First-principles data

Crystal & Symmetry & Case & Method & Remark & Result & experiment \\
\hline
Cd2Bi2Te5 & P-3m1 & - & LDA & doubtful & DOS within ~0.2 eV of E$_{F}$ 0.092 states/eV per atom & - \\
HfTiS$_{4}$ & P2/m, No. 10 & +0.75% [010]/[001] shear strain & PBE+D3(BJ) & without LO-TO splitting & ω$_{max}$(Γ) 347 cm^-1 & - \\
double perovskite ScPb$_{2}$SbO$_{6}$ & - & (001) plane strained biaxially by +4.5% & HSE06 & - & calculated E$_{g}$^dir 3.264 eV & - \\
SnSi$_{3}$C$_{2}$Ge$_{2}$ & Pmm2, No. 25 & (001) plane strained biaxially by +2.4% & r2SCAN & doubtful & ΔE vs. the undeformed cell 2.317 meV/atom & - \\
low quartz (silicon(IV) oxide) & - & under 6 GPa & PET-OMat-S (machine-learned potential) & - & volume 12 Å³/atom & SiO2 (P3221) at ambient pressure: volume = 12.55 Å³/atom (diffraction) \\
MoReS2Se2 & - & sheet, +4.5% uniaxial strain in its plane, at right angles to a shortest lattice vector, other dimensions held & PET-MAD-S 1.6 (machine-learned potential) & - & ΔE vs. the undeformed cell 14.63 meV/atom; σ$_{2D}$ (uniaxial, tensile positive) 3.366 N/m & - \\
Tl2Al2SSe3 & P3m1 & -0.8% uniaxial strain along [1-100] & PBE+D3(BJ) & - & conduction-band effective mass 0.10 m₀ & - \\
sodium metaniobate & Pm$\bar{3}$m, No. 221 & - & r2SCAN & doubtful & harmonic mean of the directional hole effective masses 1.580 m₀ & - \\
GeTi5C5Sn & Cm & - & MACE-MPA-0 (machine-learned potential) & - & bulk modulus B 178 GPa & - \\
vanadium(V) sulfide & I4/mmm, No. 139 & - & PBE & - & volume 29 Å³/atom & - \\
half-Heusler TiPtGe & F$\bar{4}$3m, No. 216 & - & PBE & without LO-TO splitting & ω$_{max}$(Γ) 235 cm^-1 & - \\
PbSnNb$_{2}$O$_{6}$ & P4/mmm, No. 123 & - & LAK & - & DOS within ~0.2 eV of E$_{F}$ 0.409 states/eV per atom & - \\